First-principles data

formula  symmetry  system  functional  result  observed
In2Te  C2/m  -  DFT (PBEsol)  cell parameter a 13.11 Å; length of lattice vector b 4.367 Å; cell length c 6.502 Å; mass density 6.707 g/cm3; average distance from each atom to its closest neighbor 3.057 Å; conventional unit-cell parameter β 108.2 degrees  In2Te (phase not stated): density 6.47 g/cm³
Y4ZnSe3  I4/mmm  P substituting for Se (site 1 of 2), 1 in 12  DFT (r2SCAN)  cell parameter a 5.789 Å; cell length c 11.54 Å; average bond length at the dopant site (6 nearest neighbors) 2.819 Å; ΔV/V (per-atom volumes) -0.380 %  -
Cu3SbSe4  I-42m  Ru_{Sb}, 1 of 4 replaced  DFT (r2SCAN)  cell parameter a 5.601 Å; cell length c 11.25 Å; average bond length at the dopant site (4 nearest neighbors) 2.363 Å; ΔV/V (per-atom volumes) -2.563 %  -
epsilon-InSe  -  -  HSE06+D3  cell parameter a 4.029 Å; cell length c 17.14 Å  a = 4.005, c = 16.64 Å (X-ray diffraction)
SrAu4CuGa2  R-3m  Ag_{Cu}, 1 of 4 replaced  DFT (r2SCAN)  cell parameter a 4.422 Å; cell length c 28.07 Å; average bond length at the dopant site (8 nearest neighbors) 2.776 Å; ΔV/V (per-atom volumes) 1.284 %  -
ScBi2AlO6  P21/c  -  DFT (PBEsol)  cell parameter a 5.431 Å; length of lattice vector b 5.604 Å; cell length c 9.482 Å; mass density 8.220 g/cm3; average distance from each atom to its closest neighbor 2.024 Å; conventional unit-cell parameter β 124.9 degrees  -
Ga4Al3Sb7  R3  -  DFT (r2SCAN)  cell parameter a 11.51 Å; cell length c 10.66 Å  -
MnB2TiO6  R-3  -  hybrid DFT (HSE06)  cell parameter a 4.702 Å; cell length c 14.97 Å  -